DFT results

Calculations on HfScGe2Sb2 (space group Imma) with TM yield a density of states N(E) averaged over approximately EF ± 0.4 eV of 0.442 states/eV per atom.

Calculations on Li_Pt (next to 11 Pt and 1 Ti) in intermetallic TiPt8 (space group I4/mmm, #139) (dopant: Li, 12.5%) with r2SCAN yield a density of states N(E) averaged over approximately EF ± 0.4 eV of 0.625 states/eV per atom.

Calculations on V_Ga⁰ in Sc3NiGa3Si2 (scandium nickel gallium silicide) (space group P31m, #157) (27-atom simulation cell) with r2SCAN yield a density of states N(E) averaged over approximately EF ± 0.4 eV of 0.395 states/eV per atom.

With LDA, we obtain for ZnBi2O4 (zinc bismuth oxide) (space group C2/m, #12) a calculated largest gap near EF of 1.645 eV and a calculated energy separation between the highest filled and lowest empty states of 1.645 eV.

Calculations on ordered ZnSe0.125Te0.875 (space group Pmm2, #25) with r2SCAN yield an enthalpy of formation of -0.59 eV atom⁻¹.

With PBEsol, we obtain for S_i⁰ in NbS2F2 (space group P-1, #2) (pure-element reservoirs, 30-atom supercell) (remark: doubtful: it includes the strain energy of another functional's geometry) a defect formation enthalpy ΔHf of 1.71 eV.

Experiment gives Ge2Sb2SeTe4 (alloy, R-3m) a band gap of 0.59 eV (film, FTIR reflectance and ellipsometry). Calculations on a Ge2Sb2SeTe4(010) slab (space group Cm, #8) (11.8-Å-thick slab) with HSEsol yield a calculated min. direct gap of 1.188 eV.

Calculations on PdAu4Ag4 (space group I4/mmm) with r2SCAN+SOC (remark: doubtful: it includes the strain energy of another functional's geometry) yield an enthalpy of formation of -0.10 eV atom⁻¹.

Calculations on the (110) surface of ZrPdAg (space group I4mm) (7.4 Å film) with rev-vdW-DF2 (remark: doubtful: it includes the strain energy of another functional's geometry) yield a surface formation energy of 1.60 J/m2.

Calculations on Sn substituting for Nb in KNbO3 (space group Amm2) (1 in 8) with r2SCAN+D3(BJ) yield an energy of substitution of 6.01 eV.

With r2SCAN, we obtain for Au_Si in hexagonal chromium disilicide (substituted fraction x = 1/18) a total magnetic moment per cell of 3 μB and a largest local magnetic moment (spin contribution) of 0.927 μB.

Calculations on Mg2Pd3Sb (space group C2/m) with GAM yield an average volume per atom of 17.2 Å^3/atom.